DFT results

DFT-HSE06 run on K₃AsS₃ (P2₁3) finished: calculated Eg^dir = 3.60 eV, calculated energy gap including spin-orbit interaction = 3.58 eV
DFT-HSE06 run on IrP₃O₉ (Cc) finished: calculated Eg^dir = 4.30 eV, calculated energy gap including spin-orbit interaction = 4.14 eV, calculated lowest direct energy gap with spin–orbit effects = 4.14 eV
GW (G0W0 from r²SCAN) run on β-LiAsSe₂ finished: calculated Eg^dir = 1.55 eV, quasiparticle weight at the valence band maximum = 0.75, CBM quasiparticle weight Z = 0.76, calculated energy gap including spin-orbit interaction = 1.44 eV, calculated lowest direct energy gap with spin–orbit effects = 1.51 eV; vs expt.: band gap = 1.11 eV (powder)
DFT-HSE06 run on Na₂Fe₃F₈ (C2/m) finished: calculated Eg^dir = 3.48 eV
DFT-HSE06 run on LiZnAcF₆ (P312) finished: calculated Eg^dir = 7.76 eV, calculated energy gap including spin-orbit interaction = 7.65 eV, calculated lowest direct energy gap with spin–orbit effects = 7.66 eV
DFT-HSE06 run on C4H10Cl2NOP (P21/c) finished: calculated Eg^dir = 5.94 eV, calculated energy gap including spin-orbit interaction = 5.93 eV
DFT-HSE06 run on AgNi₂CoF₈ (Cmmm) finished: calculated Eg^dir = 0.54 eV
DFT-HSE06 run on RhSbS (Pmn21) finished: calculated Eg^dir = 1.50 eV, calculated energy gap including spin-orbit interaction = 0.53 eV, calculated lowest direct energy gap with spin–orbit effects = 1.41 eV
GW (G0W0 from r²SCAN) run on SrBiO₃ (P2₁/c) finished: calculated Eg^dir = 2.12 eV, quasiparticle weight at the valence band maximum = 0.73, CBM quasiparticle weight Z = 0.76, calculated energy gap including spin-orbit interaction = 1.20 eV, calculated lowest direct energy gap with spin–orbit effects = 2.03 eV
DFT-HSE06 run on BaBi₄O₆Br₂ (I4/mmm) finished: calculated Eg^dir = 0.75 eV, calculated energy gap including spin-orbit interaction = 0.06 eV, calculated lowest direct energy gap with spin–orbit effects = 0.59 eV
r²SCAN+rVV10 run on C₁₇H₂₁BrO (P2₁) finished: calculated Eg^dir = 3.95 eV
r²SCAN+U run on Tl₂UF₇ (C2/c) finished: calculated Eg^dir = 2.15 eV, calculated energy gap including spin-orbit interaction = 1.84 eV